How well do first-principles methods describe K2(H6TeO6)(SeO4) (C2/c)?

Volume
- calculated, r²SCAN: 12.29 Å³/atom
- expt.: 12.38 Å³/atom (293 K, diffraction)